1. MgAu2SiSe4 in I-42m: PET-OMat-S (machine-learned potential) (remark: without LO-TO splitting) highest Γ-point phonon frequency 373 1/cm
2. TaTiSi3C5 in Cm, +2% uniaxial strain parallel to [001]: r²SCAN cell volume per atom 11.8 A^3/atom
3. Sc2Ir3In2 in R3m: MACE-MPA-0 (machine-learned potential) bulk modulus B0 126 GPa
4. Ti4C3O in Cmmm: TPSS (remark: doubtful: it includes the strain energy of another functional's geometry) E_form -1.46 eV per atom
5. SrNiSO6 in P312, biaxially strained by -0.5% in the (0001) plane: HSE calculated band gap 3.13 eV
6. TaNb2WSe8 in Imm2: GFN1-xTB (tight binding) density of states within about 0.4 eV of the Fermi energy 0.773 states/eV per atom
7. YSc2In2N5 in R3m, +2.25% uniaxial strain parallel to [0001]: GGA-PBEsol harmonic mean of the directional hole effective masses 0.413 m_0, ΔE vs. the undeformed cell 5.834 meV atom⁻¹, uniaxial stress (+ tensile, − compressive) 6.959 GPa
8. FeCuSe3 in R-3: rev-vdW-DF2 net magnetization 0.00 μB per atom
9. W2ReSSe5 in Cm: OFR2 density of states within about 0.2 eV of the Fermi energy 0.445 states/eV per atom
10. CrMoPAs3 in Cm: PET-OMat-S (machine-learned potential) lowest optical phonon frequency at Γ (imaginary shown as negative) 134.4 1/cm
11. CS2 in Cmce, at 0.5 GPa: r2SCAN+D3(BJ) (remark: doubtful) c 9.115 Å; vs measured: CS2 (Cmce): a = 6.344, b = 5.524, c = 8.997 Å (single crystal, 143 K, single-crystal X-ray diffraction, on the paper's own axes)
12. Sc5Hf3As8 in R-3m: r²SCAN cell volume per atom 20.1 A^3/atom
13. PbZn4S3Se2 in Imm2: WC calculated band gap 1.18 eV
14. NaLiLuSbS4 in P2/m: HSE calculated minimum direct band gap 2.372 eV, harmonic mean of the directional hole effective masses 0.355 m_0
15. UIr2Si2 in I4/mmm: MACE-MPA-0 (machine-learned potential) bulk modulus B0 185 GPa
16. SrCu in P63/mmc: PET-OMAD-S (machine-learned potential) bulk modulus B0 24 GPa